Computed values

At the GW (G₀W₀@PBE) level, HfTiS₄ (I4̄) shows a calculated bandgap of 3.01 eV.
According to DFT-r2SCAN, Ca₂Au₁₀AlGa (P4̄m2) has a calculated bandgap of 0.00 eV.
According to DFT (LDA), Au₄In₃Sb (Fmmm) has a calculated bandgap of 0.00 eV.
In experiments on GaSb (P63mc), the band gap is 0.84 eV (nanostructure, monochromated valence EELS onset). According to DFT (LDA), wurtzite GaSb (P63mc) has a calculated bandgap of 0.00 eV.
At the M08-HX level, HgZn₅STe₃Se₂ (Pm) shows a calculated bandgap of 3.69 eV.
According to DFT-r2SCAN, HfCrAl6 (P4/mmm) (spins parallel) has a calculated bandgap of 0.00 eV.
At the DFT (LDA) level, Be₂Si₂P₃Sb (C2) shows a calculated bandgap of 0.57 eV.
According to HSE12, C₇H₆ClNO₄S (P1̄) (-1.5% uniaxial strain along [001]) (remark: doubtful: the cell may not be fully relaxed) has a calculated bandgap of 3.96 eV.